Computed values

Compound, Symmetry, System, Functional, Remark, Result, expt.
WMoS3Se, Cm, -, r2SCAN+D3(BJ), -, lattice parameter along the a axis 25.72 Å; cell length b 3.201 Å; c-axis length 5.540 Å, -
LiB2C4, Amm2, -, GGA-PBEsol, -, lattice parameter along the a axis 3.610 Å; cell length b 7.894 Å; c-axis length 4.521 Å, -
β-Si3N4, -, -, GGA-PBE, -, lattice parameter along the a axis 7.686 Å; c-axis length 2.934 Å; calculated density 3.104 g cm⁻³; average nearest-neighbor distance 1.750 Å; shortest interatomic distance d_min 1.748 Å, "a = 7.608, c = 2.911 Å (β), density 3.1 g/cm³ (β, ceramic, hot-pressed)"
ordered Hg0.5Zn0.5S, P3m1, "indium-on-zinc substitution, substitution level 1/9", r²SCAN, -, "lattice parameter along the a axis 4.006 Å; c-axis length 6.682 Å; doped-site bond distance d_avg, averaged over the 4 nearest neighbours 2.580 Å; relative change in volume per atom 2.515 %", -
scandium copper indium oxide (ScCu2InO4), P-3m1, "chlorine-on-oxygen substitution (site 1 of 2), substitution level 1/16", r²SCAN, -, lattice parameter along the a axis 3.314 Å; c-axis length 11.55 Å; d_avg (doped site to nearest atom) 2.253 Å; relative change in volume per atom 3.145 %, -
potassium nickel selenide (KNi2Se2), I4/mmm, "aluminum-on-nickel substitution, substitution level 1/10", r²SCAN, -, "lattice parameter along the a axis 3.885 Å; c-axis length 13.40 Å; doped-site bond distance d_avg, averaged over the 4 nearest neighbours 2.433 Å; relative change in volume per atom 1.484 %", -
BiSbSeTe2, Pm, -, r2SCAN+D3(BJ), -, lattice parameter along the a axis 7.366 Å; cell length b 4.259 Å; c-axis length 10.49 Å; β angle of the conventional unit cell 102.7 degrees, -
ordered WSe1.5Te0.5, P3m1, "arsenic-on-selenium substitution (site 3 of 3), 16.7% As-doped", PBE+D3(BJ), -, "lattice parameter along the a axis 3.330 Å; c-axis length 12.92 Å; doped-site bond distance d_avg, averaged over the 3 nearest neighbours 2.557 Å; relative change in volume per atom -1.067 %", -
Ta3CN2, Amm2, -, GGA-PBEsol, -, lattice parameter along the a axis 2.908 Å; cell length b 9.146 Å; c-axis length 5.168 Å; calculated density 14.09 g cm⁻³; average nearest-neighbor distance 2.085 Å; shortest interatomic distance d_min 2.036 Å, -
intermetallic PdCo2, P63/mmc, -, GGA-PBE, -, lattice parameter along the a axis 4.185 Å; c-axis length 5.074 Å; calculated density 9.677 g cm⁻³; average nearest-neighbor distance 2.457 Å; shortest interatomic distance d_min 2.416 Å, -
GaAl3N4, P-43m, "O substituting for N, 1 in 16", GGA-PBEsol, -, "lattice parameter along the a axis 4.412 Å; doped-site bond distance d_avg, averaged over the 4 nearest neighbours 1.980 Å; relative change in volume per atom 0.369 %", -
intermetallic MnFeNi, Pmmm, -, GGA-PBEsol, doubtful, lattice parameter along the a axis 2.440 Å; cell length b 3.502 Å; c-axis length 7.337 Å; calculated density 8.978 g cm⁻³; average nearest-neighbor distance 2.410 Å; shortest interatomic distance d_min 2.355 Å, -
ordered Ga0.5Al0.5N, Pmc21, "germanium-on-aluminum substitution, substitution level 1/8", GGA-PBE, -, "lattice parameter along the a axis 3.188 Å; cell length b 5.517 Å; c-axis length 5.192 Å; doped-site bond distance d_avg, averaged over the 4 nearest neighbours 1.931 Å; relative change in volume per atom 1.911 %", -
bcc Fe, Im-3m, "Zn substituting for Fe, 3.12% Zn", r²SCAN, -, "lattice parameter along the a axis 2.864 Å; doped-site bond distance d_avg, averaged over the 8 nearest neighbours 2.511 Å; relative change in volume per atom 0.351 %", -
B2 MnZn, Pm-3m, -, GGA-PBE, -, lattice parameter along the a axis 3.020 Å, a = 3.07 Å (diffraction)
tantalum tungsten sulfide (TaW3S8), Cm, -, PBE+D3(BJ), -, lattice parameter along the a axis 12.00 Å; cell length b 3.199 Å; c-axis length 11.09 Å; calculated density 7.804 g cm⁻³; average nearest-neighbor distance 2.411 Å; β angle of the conventional unit cell 98.89 degrees, -
strontium chromium hafnium oxide (Sr2CrHfO6), Fm-3m, "scandium-on-chromium substitution, substitution level 1/4", r²SCAN, -, "lattice parameter along the a axis 7.982 Å; doped-site bond distance d_avg, averaged over the 6 nearest neighbours 2.024 Å; relative change in volume per atom 2.493 %", -
MoSSe, P-6m2, "chromium-on-molybdenum substitution (next to 6 S), 12.5% Cr doping, -0.75% biaxial strain in the (0001) plane", rev-vdW-DF2, doubtful, "lattice parameter along the a axis 3.185 Å; c-axis length 12.71 Å; doped-site bond distance d_avg, averaged over the 6 nearest neighbours 2.338 Å; relative change in volume per atom -0.525 %", -
potassium iron selenide (KFeSe2), C2/c, -, GGA-PBEsol, -, lattice parameter along the a axis 7.117 Å; cell length b 11.52 Å; c-axis length 5.421 Å, -
lutetium nitride (LuN), I4/mmm, "hafnium-on-lutetium substitution, 25% Hf doping, -0.8% biaxial strain in the (001) plane", GGA-PBEsol, -, "lattice parameter along the a axis 3.296 Å; c-axis length 4.619 Å; doped-site bond distance d_avg, averaged over the 6 nearest neighbours 2.299 Å; relative change in volume per atom -2.016 %", -
In2GaAl2P5, Cm, -, GGA-PBE, -, lattice parameter along the a axis 13.30 Å; cell length b 4.015 Å; c-axis length 9.842 Å; calculated density 3.683 g cm⁻³; average nearest-neighbor distance 2.419 Å; β angle of the conventional unit cell 119.4 degrees, -
manganese bismuth selenide (MnBi2Se4), P-1, "lead-on-bismuth substitution (7-fold site), substitution level 1/8", r²SCAN, not the ground state, "lattice parameter along the a axis 4.084 Å; cell length b 6.917 Å; c-axis length 14.17 Å; doped-site bond distance d_avg, averaged over the 7 nearest neighbours 3.174 Å; relative change in volume per atom -0.815 %", -
cesium iron sulfide (CsFeS2), Imm2, -, r²SCAN, -, lattice parameter along the a axis 7.200 Å; cell length b 12.06 Å; c-axis length 5.463 Å, -
Ti2Zr2NbHfN6, Pm, "tin-on-zirconium substitution (site 1 of 2), substitution level 1/4", GGA-PBEsol, -, "lattice parameter along the a axis 4.428 Å; cell length b 4.432 Å; c-axis length 6.985 Å; doped-site bond distance d_avg, averaged over the 6 nearest neighbours 2.182 Å; relative change in volume per atom 0.743 %", -